LDA gives antifluorite Mg<sub>2</sub>Pb (remark: doubtful) a density of states within about 0.2 eV of the Fermi energy of 0.084 states/eV per atom.
WC predicts that cubic Mo<sub>3</sub>ScN (Pm-3m) (external pressure of 1.5 GPa) has a density of states within about 0.2 eV of the Fermi energy of 0.989 states/eV per atom.
PBEsol gives monoclinic Ag<sub>3</sub>CuNi<sub>2</sub>Sn<sub>2</sub> (Pm) (+2% uniaxial deformation along [001], cell otherwise fixed) (remark: doubtful: the average over energy may be far from the value at the Fermi level itself, and can even change the other way) a density of states within about 0.2 eV of the Fermi energy of 0.449 states/eV per atom.
PBEsol gives α-Ti (P6<sub>3</sub>/mmc) a density of states within about 0.2 eV of the Fermi energy of 1.058 states/eV per atom, a Drude plasma energy ħω_p averaged over directions of 3.927 eV, an intraband plasma frequency ω<sub>p</sub> (E ∥ ab) of 3.873 eV, a free-carrier plasma energy in the c direction of 4.033 eV, a product of resistivity and electron mean free path, averaged over directions of 11.39 10⁻¹⁶ Ω m² and a resistivity–mean free path product in the basal plane of 12.51 10⁻¹⁶ Ω m². When it is measured, the plasma energy is 2.52 eV (Drude fit by eye to infrared optical constants).
LDA predicts that CaCuOS (Pmmm) (remark: doubtful) has a density of states within about 0.2 eV of the Fermi energy of 0.254 states/eV per atom.
rSCAN gives Zr<sub>2</sub>InC MAX phase (P6<sub>3</sub>/mmc) (biaxial ε<sub>∥</sub> = +2%, (0001) plane) (remark: doubtful: the average over energy may be far from the value at the Fermi level itself, and can even change the other way) a density of states within about 0.2 eV of the Fermi energy of 0.275 states/eV per atom.
PBE gives monoclinic Zr<sub>5</sub>C<sub>2</sub>N<sub>3</sub> (C2/m) (+1.5% uniaxial deformation along [100], cell otherwise fixed) a density of states within about 0.2 eV of the Fermi energy of 0.286 states/eV per atom.
rev-vdW-DF2 gives hexagonal WPBr (P-6m2) a density of states within about 0.2 eV of the Fermi energy of 0.890 states/eV per atom.
RPBE predicts that LaTl2 (P63/mmc) has a density of states within about 0.2 eV of the Fermi energy of 0.602 states/eV per atom.
MS2 predicts that monoclinic WMoGeSi<sub>3</sub> (Cm) (+4.5% uniaxial deformation along [100], cell otherwise fixed) has a density of states within about 0.2 eV of the Fermi energy of 0.158 states/eV per atom.
PBEsol predicts that Au2GaAlO4 (P-3m1) (on the lattice of In2GaAlO4) (remark: doubtful) has a density of states within about 0.2 eV of the Fermi energy of 0.082 states/eV per atom.
PBEsol gives hcp Hf (P63/mmc) (+1.5% biaxial strain in the (10-10) plane, other dimensions held) a density of states within about 0.2 eV of the Fermi energy of 0.820 states/eV per atom, a Fermi velocity averaged over the Fermi surface of 3.839 10⁵ m/s, an E<sub>strain</sub> of 8.137 meV per atom and a mean in-plane stress σ<sub>∥</sub> (positive = tensile) of 3.954 GPa.
PBE gives SnGe (Fmmm) (+4.5% biaxial strain in the (001) plane, other dimensions held) a density of states within about 0.2 eV of the Fermi energy of 0.487 states/eV per atom, a Fermi velocity averaged over the Fermi surface of 7.875 10⁵ m/s, an E<sub>strain</sub> of 37.10 meV per atom and a mean in-plane stress σ<sub>∥</sub> (positive = tensile) of 4.940 GPa.
PBEsol gives orthorhombic IrMoO<sub>5</sub> (Amm2) ((001)-plane biaxial strain: +1.6%, cell clamped out of plane) (remark: doubtful) a density of states within about 0.2 eV of the Fermi energy of 0.293 states/eV per atom.
PBEsol gives orthorhombic ordered Ta<sub>0.5</sub>Nb<sub>0.5</sub>O<sub>2</sub> (Cmmm) a density of states within about 0.2 eV of the Fermi energy of 0.478 states/eV per atom.
AM05 gives trigonal Hf<sub>2</sub>Zr (P-3m1) (external pressure of 1 GPa) a density of states within about 0.2 eV of the Fermi energy of 0.863 states/eV per atom.